rock-salt CaO in Fm-3m, -1% biaxial strain in the (111) plane by r2SCAN (remark: without LO-TO splitting) -> top zone-centre optical mode 303 1/cm; vs lab value: unstrained CaO (Fm-3m): highest zone-centre phonon = 295 cm⁻¹ (infrared dielectric response)
ordered GaSe0.5S0.5 in P3m1, trigonal by rev-vdW-DF2 -> cell volume per atom 23.6 Å³/atom
LuAlTa2O8 in Imm2, orthorhombic by r2SCAN -> formation energy from the elements -3.26 eV per atom
SiS in Cmc2_1, orthorhombic, biaxially strained by +3% in the (010) plane by LDA (remark: doubtful: the cell's symmetry or starting geometry may have kept it from a lower structure) -> lowest ω_opt(Γ) (< 0 if imaginary) -45.34 1/cm
B20 PtAl, uniaxial [111] strain of +2.4% by MEAM (force field) (remark: without LO-TO splitting) -> top zone-centre optical mode 444 1/cm
AgTlGeF6 in P312, trigonal, -4.5% equibiaxial strain in (0001), other strain components zero by r2SCAN -> lowest ω_opt(Γ) (< 0 if imaginary) -75.40 1/cm, average high-frequency dielectric constant 2.497, n_∞ (orientational average) 1.580, linear birefringence (e-ray index minus o-ray index) -0.010
Ti5Ni3 in P4/mmm, tetragonal, at the lattice parameters of Ti5Ir3 by HSE06 -> theoretical E_g 0.00 eV
AlInPBi in Pmm2, orthorhombic by PET-MAD-S 1.6 (machine-learned potential) (remark: without LO-TO splitting) -> top zone-centre optical mode 362 1/cm
vacancy-ordered double perovskite Cs2HfBr6 by PBEsol -> formation energy from the elements -1.84 eV per atom; vs lab value: formation enthalpy = -1793 kJ/mol (298 K)
ZrTi2S3H3Br3 in Cm, monoclinic by rVV10 -> bulk modulus 48 GPa
Pt5Ag in Cmmm by MACE-MPA-0 (machine-learned potential) -> Hill-averaged shear modulus G_H 56.33 GPa, aggregate Young's modulus Y (VRH) 155.0 GPa, VRH Poisson's ratio 0.376, longitudinal acoustic velocity (polycrystalline average) 3.866 km s⁻¹, transverse sound velocity v_t of the polycrystalline aggregate 1.725 km s⁻¹, θ_D from elastic constants 230.7 K
Na4GaI5 in I4/m, tetragonal by RS-DDH+SOC -> theoretical E_g^dir 4.124 eV
Ce3Ni2O6 in I4/mmm, tetragonal by PBEsol+SOC -> mean density of states in a window of roughly ±0.4 eV centred on E_F 1.448 states/eV per atom, largest local spin magnetic moment μ_spin 0.498 μ_B, magnitude of the largest atomic orbital magnetic moment 0.251 μ_B
CaLaNi2Si4 in Amm2, orthorhombic, under 2 GPa by PET-MAD-S 1.6 (machine-learned potential) -> lowest ω_opt(Γ) (< 0 if imaginary) 87.56 1/cm
CaCdSn2O6 in Imm2, orthorhombic by SevenNet-0+D3(BJ) (machine-learned potential) -> Hill-averaged shear modulus G_H 67.35 GPa, aggregate Young's modulus Y (VRH) 176.9 GPa, VRH Poisson's ratio 0.313, longitudinal acoustic velocity (polycrystalline average) 6.236 km s⁻¹, transverse sound velocity v_t of the polycrystalline aggregate 3.251 km s⁻¹, θ_D from elastic constants 464.6 K
TaO in P4/nmm, tetragonal, at the lattice parameters of VO by PBEsol (remark: without LO-TO splitting) -> top zone-centre optical mode 663 1/cm
Ti3VC2N2 in Cmmm, orthorhombic by HISS -> theoretical E_g 0.00 eV
YRuIn5 in P4/mmm, tetragonal by HSE06 -> elastic stiffness coefficient c33 130.8 GPa, elastic stiffness coefficient c44 48.85 GPa, VRH Poisson's ratio 0.259, longitudinal acoustic velocity (polycrystalline average) 4.220 km s⁻¹, transverse sound velocity v_t of the polycrystalline aggregate 2.405 km s⁻¹, θ_D from elastic constants 280.7 K
NaLi2Ag3C6 in R32, rhombohedral by LDA -> electron effective mass m* 0.32 m₀
Hg5S4Te in I-4m2 by Stillinger-Weber (force field) -> elastic stiffness coefficient c44 25.74 GPa, VRH Poisson's ratio 0.352, longitudinal acoustic velocity (polycrystalline average) 3.352 km s⁻¹, transverse sound velocity v_t of the polycrystalline aggregate 1.601 km s⁻¹, θ_D from elastic constants 179.6 K
Zr2InN in R3m, rhombohedral by r2SCAN -> lowest ω_opt(Γ) (< 0 if imaginary) 84.63 1/cm
ScInAl2N4 in C2/m, monoclinic, biaxially strained by +0.8% in the (100) plane by PBEsol -> theoretical E_g 1.88 eV
Ba2ZrPbO6 in I4/m, tetragonal by PBEsol -> static relative permittivity 31.3
Rb4H4TeSSe2 in Cm, monoclinic, at the lattice parameters of Cs4H4TeSSe2 by HSE06 -> theoretical E_g 3.37 eV
CdZnSc4O8 in F-43m, cubic by PET-OMAD-S (machine-learned potential) -> Hill-averaged shear modulus G_H 60.47 GPa, aggregate Young's modulus Y (VRH) 160.2 GPa, elastic stiffness coefficient c11 210.7 GPa, elastic stiffness coefficient c12 123.0 GPa, elastic stiffness coefficient c44 74.99 GPa, VRH Poisson's ratio 0.325
LiYS2 in I4_1/amd, tetragonal, biaxially strained by +0.8% in the (001) plane by r2SCAN -> lowest ω_opt(Γ) (< 0 if imaginary) 107.5 1/cm, average high-frequency dielectric constant 5.424, n_∞ (orientational average) 2.329, linear birefringence (e-ray index minus o-ray index) -0.037
Lu2YAlO6 in R-3 by mTASK -> electron effective mass m* 0.61 m₀
Nb3Mo2Pd in P4/mmm, tetragonal by PET-MAD-S 1.6 (machine-learned potential) -> bulk modulus 175 GPa
AgAuCd2Ga2Te6 in P1, triclinic by PBEsol (remark: doubtful: it relaxed to a cell whose proportions differ from the given one's by over 8%) -> formation energy from the elements -0.24 eV per atom
NiB in Pnma, orthorhombic by r2SCAN -> cell volume per atom 7.9 Å³/atom; vs lab value: NiB (Cmcm): volume = 8.02 Å³/atom (diffraction)
Ge2Al3GaO8 in P1, triclinic by MACE-MPA-0 (machine-learned potential) -> bulk modulus 60 GPa
Cu2TeI6 in R-3 by r2SCAN+D3(BJ) -> formation energy from the elements -0.37 eV per atom